We ran r²SCAN+rVV10 on HgPdTeO6 [P-31c, no. 163] and found that its E_form is -0.80 eV/atom. We ran HSE06+D3 on (SOF3)(PF6) [Pnma, no. 62] and found that its E_form is -2.18 eV/atom. When PuTl7 [Fm-3m, no. 225] is calculated with DFT-r2SCAN, the E_form is -0.08 eV/atom. We ran DFT-r2SCAN on Ag2CuAsSe4 [I-42m, no. 121] and found that its E_form is -0.11 eV/atom. When BaIn2Te2S2 [C2] is calculated with r²SCAN+rVV10, the E_form is -1.07 eV/atom. When CaCdZn2Te4 [I-42m] is calculated with r²SCAN+rVV10, the E_form is -0.74 eV/atom. When YI3 [R-3, no. 148] is calculated with r²SCAN+rVV10, the E_form is -1.62 eV/atom. As measured, it has a formation enthalpy of -598 kJ/mol (298 K). When MgSn2O3 [Pnma, no. 62] is calculated with DFT-HSE06, the E_form is -1.68 eV/atom. We ran DFT-r2SCAN on RbBS2 [R-3c, no. 167] and found that its E_form is -1.02 eV/atom. When Ti2TaMo2 [R-3m, no. 166] is calculated with DFT-r2SCAN, the E_form is -0.14 eV/atom. We ran DFT-r2SCAN on SrAg2Se2 [P-3m1, no. 164] and found that its E_form is -1.03 eV/atom. We ran DFT-r2SCAN on Sc3AlO6 [Ia-3, no. 206] and found that its E_form is -3.66 eV/atom. We ran r²SCAN+U+rVV10 on CoPO4 [Cc, no. 9] and found that its E_form is -1.83 eV/atom. We ran r²SCAN+rVV10 on HgGeTe [Pnma, no. 62] and found that its E_form is -0.04 eV/atom. When Hf5ZnSb3 [P63/mcm, no. 193] is calculated with DFT-r2SCAN, the E_form is -0.57 eV/atom. When TiP2S6 [Fdd2] is calculated with r²SCAN+rVV10, the E_form is -0.69 eV/atom. When NaCl-type LaN is calculated with DFT-r2SCAN, the E_form is -1.52 eV/atom. In experiments on it, the formation enthalpy is -302 kJ/mol, or -1.57 eV/atom (rock salt). We ran DFT-r2SCAN on CaCoRu2B2 [Cmmm, no. 65] and found that its E_form is -0.29 eV/atom. When CuMg2InS4 [I-42m, no. 121] is calculated with DFT-r2SCAN, the E_form is -1.13 eV/atom. We ran r²SCAN+U on wolframite-type MgWO4 [P2/c] and found that its E_form is -2.60 eV/atom. When MgWO4 (P2/c) is measured, the formation enthalpy is -1517 kJ/mol (298 K, Kubaschewski's thermochemical tables). We ran DFT-r2SCAN on Sc3Ag4Al4 [Immm, no. 71] and found that its E_form is -0.35 eV/atom. When δ-TaN is calculated with DFT-r2SCAN, the E_form is -0.96 eV/atom. In experiments on TaN (phase not stated), the formation enthalpy is -58.2 kcal/mol (298 K). When Rb2Sr3I8 [C2/m, no. 12] is calculated with DFT-r2SCAN, the E_form is -1.89 eV/atom. When orthorhombic La2Ti2O7 [Cmc21, no. 36] is calculated with DFT-r2SCAN, the E_form is -3.65 eV/atom. When Ag3Au3In [P63/m] is calculated with DFT-r2SCAN, the E_form is -0.08 eV/atom. We ran DFT-r2SCAN on Nb3P2 [P4/m] and found that its E_form is -0.96 eV/atom. We ran r²SCAN+rVV10 on NbNiAs [Pnma, no. 62] and found that its E_form is -0.62 eV/atom. We ran r²SCAN+rVV10 on KBaP3O9 [P-1, no. 2] and found that its E_form is -2.66 eV/atom. When hexagonal V2N is calculated with DFT-r2SCAN, the E_form is -1.09 eV/atom. In experiments on it, the formation enthalpy is -0.9138 eV/atom (298 K). We ran DFT-r2SCAN on Rh2AgZn3 [P4/mmm] and found that its E_form is -0.35 eV/atom. When Zr2CuGeSi3 [Cmcm] is calculated with DFT-r2SCAN, the E_form is -0.59 eV/atom. We ran DFT-HSE06 on AgAlTe2 [I-42d] and found that its E_form is -0.50 eV/atom.